Crystal & Symmetry & System & measured & Theory & Remark & Result \\
\hline
YAl6BN8 & P3m1 & - & - & HSE06 hybrid DFT & - & theoretical energy band gap 3.80 eV \\
CaC2-III & - & - & a = 7.226, b = 3.853, c = 7.376 Å (X-ray powder diffraction refinement, on the paper's own axes), density = 2.17 g/cm³ (III, X-ray density) & HSE06 hybrid DFT & - & a 7.215 Å; unit-cell parameter b 3.838 Å; cell parameter along the c axis 7.383 Å; crystal density 2.178 g/cm3; mean distance to the closest neighbouring atom 1.686 Å; ∠(a, c) of the conventional cell 107.1 degrees \\
Ti2Ge & I4/mcm & - & - & r2SCAN meta-GGA & - & ΔHf -0.62 eV/atom \\
tetradymite-type Sb2SeTe2 & - & -2% (11-20) biaxial strain & unstrained Sb2SeTe2 (R-3m): volume = 30.32 Å³/atom (302 K, diffraction) & SCAN+rVV10 & - & average volume per atom 29.8 A^3/atom \\
Ag2CuSnS4 & I-42m & - & - & DFT (PBEsol) & - & ΔHf -0.24 eV/atom \\
rhombohedral LaGaO3 & - & - & LaGaO3 (Pnma): band gap = 4.4 eV & HSE06 hybrid DFT & - & theoretical smallest valence-to-conduction band gap at the same k-point 5.673 eV \\
2H-ScCuO2 & P63/mmc & - & volume = 12.78 Å³/atom (200 K, diffraction) & DFT (PBEsol) & - & average volume per atom 12.5 A^3/atom \\
CoTeBr & P21/m & lattice fixed to that of CoTeI & - & rev-vdW-DF2 & - & theoretical energy band gap 0.38 eV \\
Fe6In2SnPb3 & Imm2 & at 9 GPa & - & HSE06 hybrid DFT & not the ground state & electronic density of states near the Fermi level (within about 0.4 eV) 0.330 states/eV per atom; electron spin polarization in an energy window around EF -9.97 %; largest on-site spin moment 2.925 Bohr magnetons \\
CaMn2O5 & Pmmn & uniaxial strain ε = +1% along [001] & - & SevenNet-0 (machine-learned potential) & - & average volume per atom 10.9 A^3/atom \\
NaAuTe2 & C2/m & - & - & HSE06 hybrid DFT & - & electronic density of states near the Fermi level (within about 0.2 eV) 0.127 states/eV per atom \\
Ba2WO5 & Pnma & sheared by +1.5% between the [001] and [100] axes & - & PET-MAD-S 1.6+D3(BJ) (machine-learned potential) & - & E_strained − E_unstrained 0.547 meV/atom; shear stress 0.775 GPa \\